[r2SCAN+rVV10] orthorhombic BaCsP in No. 60: modulus of elasticity in shear = 11 GPa, elastic modulus = 28 GPa
[r2SCAN meta-GGA] gamma′-Fe4N in No. 221: modulus of elasticity in shear = 20 GPa, elastic modulus = 58 GPa; vs expt.: Young's modulus 159 GPa (powder, nanoindentation)
[r2SCAN meta-GGA] hexagonal AlYO3 in No. 185: modulus of elasticity in shear = 93 GPa, elastic modulus = 238 GPa
[r2SCAN meta-GGA] K4PbGe3 in P-43n: modulus of elasticity in shear = 7 GPa, elastic modulus = 18 GPa
[r2SCAN+U] monoclinic MoCu2O4 in No. 15: modulus of elasticity in shear = 28 GPa, elastic modulus = 74 GPa
[r2SCAN meta-GGA] LBO (LiB3O5) in No. 33: modulus of elasticity in shear = 49 GPa, elastic modulus = 125 GPa
[r2SCAN+rVV10] K2InGaSn4 in P21: modulus of elasticity in shear = 28 GPa, elastic modulus = 68 GPa
[r2SCAN meta-GGA] triclinic ordered K0.25Na2.75AlF6 in No. 1: modulus of elasticity in shear = 30 GPa, elastic modulus = 77 GPa
[r2SCAN+U] rhombohedral PdFe2NiO6 in No. 146: modulus of elasticity in shear = 86 GPa, elastic modulus = 228 GPa
[r2SCAN meta-GGA] rhombohedral NbHfN2 in No. 166: modulus of elasticity in shear = 164 GPa, elastic modulus = 415 GPa
[r2SCAN meta-GGA] monoclinic AlGaYN3 in No. 9: modulus of elasticity in shear = 73 GPa, elastic modulus = 191 GPa
[r2SCAN meta-GGA] La6Ga24Sb29 in P-3m1: modulus of elasticity in shear = 30 GPa, elastic modulus = 76 GPa
[r2SCAN meta-GGA] Ta2NbB2 in Cmmm: modulus of elasticity in shear = 162 GPa, elastic modulus = 402 GPa
[r2SCAN meta-GGA] monoclinic Al2GaP3 in No. 9: modulus of elasticity in shear = 53 GPa, elastic modulus = 134 GPa
[r2SCAN meta-GGA] monoclinic Sn7BaS8 in No. 8: modulus of elasticity in shear = 16 GPa, elastic modulus = 40 GPa
[r2SCAN meta-GGA] Y2Co3Al9 in Cmcm: modulus of elasticity in shear = 85 GPa, elastic modulus = 206 GPa
[r2SCAN+U] orthorhombic FeKO2 in No. 61: modulus of elasticity in shear = 26 GPa, elastic modulus = 69 GPa
[r2SCAN+rVV10] trigonal ordered Ba0.5Ca0.5In2AsP in No. 164: modulus of elasticity in shear = 35 GPa, elastic modulus = 86 GPa
[r2SCAN meta-GGA] trigonal ordered Cd0.5Zn0.5O in No. 156: modulus of elasticity in shear = 18 GPa, elastic modulus = 52 GPa
[r2SCAN meta-GGA] rhombohedral NiY3LaTe4 in No. 160: modulus of elasticity in shear = 19 GPa, elastic modulus = 52 GPa
[r2SCAN meta-GGA] Nb3Re4Al2 in I4/mmm: modulus of elasticity in shear = 126 GPa, elastic modulus = 323 GPa
[r2SCAN meta-GGA] cubic ScBaO3 in No. 221: modulus of elasticity in shear = 50 GPa, elastic modulus = 133 GPa
[r2SCAN+rVV10] AgSbTe in C2/m: modulus of elasticity in shear = 16 GPa, elastic modulus = 41 GPa
[r2SCAN+rVV10] Sm2Hg2W3O12(SeO4) in P1: modulus of elasticity in shear = 26 GPa, elastic modulus = 64 GPa
[r2SCAN+rVV10] rhombohedral Y4Ca2Te5Cl2 in No. 166: modulus of elasticity in shear = 19 GPa, elastic modulus = 51 GPa
[r2SCAN meta-GGA] monoclinic ReTi2Zr6 in No. 12: modulus of elasticity in shear = 47 GPa, elastic modulus = 122 GPa
[r2SCAN meta-GGA] cubic TiBeCs2O4 in No. 216: modulus of elasticity in shear = 43 GPa, elastic modulus = 111 GPa
[r2SCAN meta-GGA] rhombohedral RuCoSi2 in No. 146: modulus of elasticity in shear = 118 GPa, elastic modulus = 300 GPa
[r2SCAN meta-GGA] orthorhombic WVN2 in No. 57: modulus of elasticity in shear = 187 GPa, elastic modulus = 462 GPa
[r2SCAN+U] monoclinic Co2CdBa3O6 in No. 5: modulus of elasticity in shear = 27 GPa, elastic modulus = 73 GPa
[r2SCAN meta-GGA] hexagonal TiHf2B6 in No. 191: modulus of elasticity in shear = 254 GPa, elastic modulus = 574 GPa
[r2SCAN+rVV10] cubic In5ZnO8 in No. 216: modulus of elasticity in shear = 51 GPa, elastic modulus = 137 GPa